Calculations on Sr2CaWO6 in P21/c with a hybrid's calculation of manganese's light (HSE06 ΔSCF on r2SCAN+U's structure, scaled to measurement) yield a Mn²⁺ photoluminescence (PL) energy of 1.84 eV.

With r2SCAN+U, we obtain for VO2F (vanadium dioxyfluoride) in P3_121 an incompressibility of 48 GPa.

With r2SCAN, we obtain for Ag2O3 (silver(III) oxide) in Fdd2 a magnetization M of 0.00 μ_B/atom.

Calculations on Ti3Sn2W2O16 in Aea2 with r2SCAN+rVV10 yield a mean atomic volume of 11.2 Å³ per atom.

Calculations on AuBe2Cu2 in I4/mmm with r2SCAN yield a formation enthalpy of -0.08 eV atom⁻¹.

With r2SCAN, we obtain for a CoRuZr2(110) slab in Fm-3m a γ_surf of 2.03 J m⁻².

With r2SCAN, we obtain for CoFe2Te3Tl in P2_1/m a weighted surface energy of the Wulff shape of 0.19 J m⁻², an equilibrium morphology flatness of 1.04, an elongation of the equilibrium crystal shape of 2.76, a sphericity of the Wulff shape of 0.83 and an E_f of a 5 nm nanoparticle of -0.109 eV atom⁻¹.

With r2SCAN, we obtain for B2MoW in I4_1md a shear modulus of 219 GPa and an E of 543 GPa.

Calculations on PdPtS4 in P2_1/c with r2SCAN+rVV10 yield a ρ of 6.08 g cm⁻³, an energy relative to the most stable decomposition products of 38 meV atom⁻¹ and an E_coh of 4.17 eV atom⁻¹.

Calculations on GaInS2Se in P-3m1 with r2SCAN+rVV10 yield a mean atomic volume of 23.5 Å³ per atom.

With HSEsol, we obtain for Ba8O15 in I4mm a calculated E_gap of 3.61 eV.

Calculations on an ErNiSc(210) slab in Pnma (spin-restricted) with r2SCAN yield a work function φ of 3.40 eV.